Q: What does DFT-PBE give for HfZrN (Pmn2$_{1}$, orthorhombic)?
A: The volume is 15.9 Å³/atom.

Q: What does vdW-DF give for a neutral vacant tantalum site (site 3 of 3) in TiTaAl$_{2}$ (Amm2, orthorhombic) (periodic cell with 24 atoms)?
A: The density of states within about 0.4 eV of the Fermi level is 0.702 states/eV per atom.

Task: estimate the DFT-PBEsol result for a HfSnO$_{4}$(010) slab (Cmmm, orthorhombic) (slab thickness = 3.4 Å).
Answer: mean distance to the nearest neighbour 2.039 Å, distance between the film's outermost nuclei 2.580 Å and shortest distance between two atoms 2.024 Å

Q: What does PET-OMat-S+D3(BJ) (machine-learned potential) give for a free-standing 2D crystal of ScSbSe$_{2}$Te (R3m, rhombohedral) (1 layer thick)?
A: The energy of formation is -0.77 eV/atom.

Q: What does SevenNet-l3i5 (machine-learned potential) give for HfWN$_{2}$ (P$\bar{6}$m2, hexagonal)?
A: The bulk modulus is 374 GPa.

Q: What does DFT (LDA) give for ordered Cd$_{0.5}$Zn$_{0.5}$AlGaO$_{4}$ (Imm2, orthorhombic) (remark: doubtful: it includes the strain energy of another functional's geometry)?
A: The energy of mixing from CdZnGa4O8 and CdZnAl4O8 in the F-43m structure is 4.823 meV/atom.

Task: estimate the MACE-MPA-0 (machine-learned potential) result for CaSn (Cmcm).
Answer: energy of formation -0.66 eV/atom
As measured, it has a formation enthalpy of -38 kcal/mol (298 K).

Task: estimate the DFT-PBEsol result for a Si$_{3}$CGe$_{2}$(100) slab (I$\bar{4}$m2, tetragonal) (slab thickness = 5.4 Å).
Answer: mean distance to the nearest neighbour 2.169 Å, distance between the film's outermost nuclei 4.719 Å and shortest distance between two atoms 1.876 Å

Task: estimate the DFT-PBEsol result for InGa$_{2}$As$_{3}$ (Cm, monoclinic).
Answer: lattice constant a 7.110 Å, lattice constant b 12.29 Å, lattice constant c 4.092 Å, density 5.439 g/cm³, mean distance to the nearest neighbour 2.477 Å and mean distance from In to its 4 nearest neighbours 2.619 Å

Q: What does MACE-MPA-0 (machine-learned potential) give for a neutral O vacancy (site 1 of 4) in Sr2Zr7O16 (R-3) (25-atom cell, from the pure elements)?
A: The defect formation energy is 6.41 eV.

Q: What does r²SCAN+D3(BJ)-ATM give for the (10-10) surface of Al5GaAs6 (P31m) (6.1 Å film)?
A: The electron affinity is 4.49 eV.

Task: estimate the DFT-PBEsol result for LaPd2Al2 (P4/nmm).
Answer: lattice constant a 4.402 Å, lattice constant c 9.967 Å, density 6.978 g/cm³, mean distance to the nearest neighbour 2.666 Å and shortest distance between two atoms 2.488 Å
In experiments on it, a = 4.439, c = 9.915 Å (tetragonal CaBe2Ge2 type, powder X-ray diffraction).

Q: What does DFT (LDA) give for a neutral Ir vacancy (site 2 of 2) in RhIr3O8 (Cmmm) (24-atom cell, from the pure elements)?
A: The defect formation energy is 4.16 eV.

Q: What does DFT (r2SCAN) give for a neutral Si-on-Ge antisite (site 2 of 2) in Ge2Si9C (P3m1) (48-atom cell)?
A: The calculated gap between filled and empty levels is 0.000 eV.

Q: What does PET-OMat-S (machine-learned potential) give for Fe$_{4}$CoNi$_{3}$ (Cmmm, orthorhombic)?
A: The shear modulus (Hill average) is 70.08 GPa, the Young's modulus (Hill average) is 183.5 GPa and the Poisson's ratio (Hill average) is 0.309.

Q: What does DFT-PBE give for the (110) surface of Ti3Co2NiSi3 (Amm2) (5.2 Å film)?
A: The work function is 4.06 eV.